Simulation summary

Bi₃IrRh₂Zr₃ (No. 156) / r²SCAN+rVV10 / conduction-band density of states effective mass 0.39 m_e / m*_e along the lightest axis 0.44 m_e / m*_e along the heaviest axis 0.51 m_e / interband spacing to the next-higher band at the electron band edge 0.74 eV / m*_DOS,h 1.41 m_e / effective hole mass m_h* along the direction of smallest mass 0.47 m_e
Pd₂LiH₂ (No. 139) / DFT-r2SCAN / mean atomic volume 9.7 A^3/atom
CuYPbS₃ (No. 63) / DD-r²SCANH with spin-orbit coupling / DD-r2SCANH minimum direct gap minus fundamental gap 0.34 eV
Sc2CCl (P63/mmc) / r²SCAN+rVV10 / calculated energy gap 0.00 eV
ZnCdGe₂O₆ (No. 146) / DFT-r2SCAN / electron band mass 0.25 m_e
BiSbSe₂S (No. 160) / DFT-HSE06 / calculated smallest direct band-gap energy E_g,dir 0.55 eV
NbP₅O₁₅ (No. 5) / DFT-r2SCAN / ΔH_f -2.27 eV/atom
KAgBi2S4 (R-3m) / DFT-r2SCAN / mean atomic volume 24.7 A^3/atom
CuSrSi (No. 194) / DFT-PBE / crystal density 4.33 g/cm³ / E_compound − E_competing phases -15 meV/atom / cohesive energy 3.58 eV/atom / DOS at E_F 0.72 per eV per atom
GeS2 (Pnma) / DFT-r2SCAN / mean atomic volume 24.1 A^3/atom [measured: GeS2 (I-42d): volume = 22.88 Å³/atom (diffraction)]
AuSiAs (No. 29) / DFT-r2SCAN / ΔH_f -0.01 eV/atom
paraelectric antimony sulfoiodide / G0W0@r²SCAN (with r²SCAN's spin-orbit coupling added) / calculated lowest direct G₀W₀ quasiparticle gap including SOC 2.38 eV / calculated energy difference between the lowest direct and fundamental quasiparticle gaps (G₀W₀ including spin–orbit coupling) 0.11 eV
Hg6(PF6)Te4F3 (R3) / DFT-r2SCAN / ΔH_f -1.49 eV/atom
Sn₂ThTl₂Te₅ (No. 12) / r²SCAN+rVV10 / ΔH_f -0.64 eV/atom
ZnCuSb (No. 216) / anisotropic Eliashberg theory in PBEsol / superconducting transition temperature from anisotropic Eliashberg theory 0.3 K
Pd₂RaAs₂ (No. 123) / DFT-r2SCAN / ΔH_f -0.79 eV/atom
GaRhTcNb (No. 216) / DFT-r2SCAN / mean atomic volume 14.8 A^3/atom
AlRe₂ (No. 139) / DFT-r2SCAN / mean atomic volume 14.2 A^3/atom
zincblende lithium iodide / r²SCAN, of the electrons alone, at long wavelengths / optical birefringence 0.000 / refractive index (RI) 1.751 [measured: LiI (Fm-3m): refractive index = 1.96 (at 470 nm, Eu-activated)]
CsBrCl4 (P-1) / DFT-HSE06 / calculated smallest direct band-gap energy E_g,dir 3.74 eV
Hg₂Pd (No. 123) / phonons alone in r²SCAN, at 300 K / mean free path of conduction electrons at 300 K with the r2SCAN meta-GGA 9.8 nm
beta-tellurium trioxide / r²SCAN, of the electrons alone / optical birefringence 0.112 / refractive index (RI) 2.129
GaMgLiTeO₆ (No. 146) / DFT-HSE06 / E_compound − E_competing phases 40 meV/atom
Fe₈Zr₃Mg (No. 115) / DFT-r2SCAN / maximum on-site magnetic moment 2.49 Bohr magnetons / net magnetization 0.95 T / magnitude of the spin polarisation of the Fermi-level density of states 7 % / E(lowest non-FM order) − E(FM) 87 meV per magnetic atom
Ag₃Ti₃O (No. 123) / phonons alone in PBEsol, at 300 K / electron mean free path at 300 K 15.1 nm
BeTeCl₂ (No. 119) / a learned potential, which relaxed it where DFT didn't / average atomic volume at the MLIP-relaxed geometry 22.57 A^3/atom / formation energy after relaxation with a machine-learned potential only -1.229 eV/atom / distance to the convex hull for the structure optimised solely with a machine-learnt potential 61 meV/atom
WSc₂Ba₃O₉ (No. 164) / r²SCAN+rVV10 / ΔH_f -3.40 eV/atom
Cr₂GaRbO₈ (No. 12) / DFT-r2SCAN / crystal density 3.44 g/cm³ / E_compound − E_competing phases -34 meV/atom / cohesive energy 4.74 eV/atom
MgCu2-type Rh₂Ba / DFT-r2SCAN / net transport spin polarization along the majority-spin direction 31 % / minimum plasma frequency over all directions 4.03 eV / largest principal value of the plasma frequency tensor 4.03 eV / ρλ product 14.4 10⁻¹⁶ Ω m² / minimum ρλ over the transport axes 14.4 10⁻¹⁶ Ω m² / resistivity × electron MFP, worst axis 14.4 10⁻¹⁶ Ω m²
PtTl₂Br₄ (No. 65) / rev-vdW-DF2 / magnetic moment per atom 0.00 Bohr magnetons per atom
Bi2UO6 (P-3m1) / DFT-HSE06 / calculated smallest direct band-gap energy E_g,dir 3.14 eV
LaCo6Ni6B6 (R-3m) / DFT-r2SCAN / maximum on-site magnetic moment 0.49 Bohr magnetons / net magnetization 0.20 T / magnitude of the spin polarisation of the Fermi-level density of states 30 % / E(lowest non-FM order) − E(FM) 5 meV per magnetic atom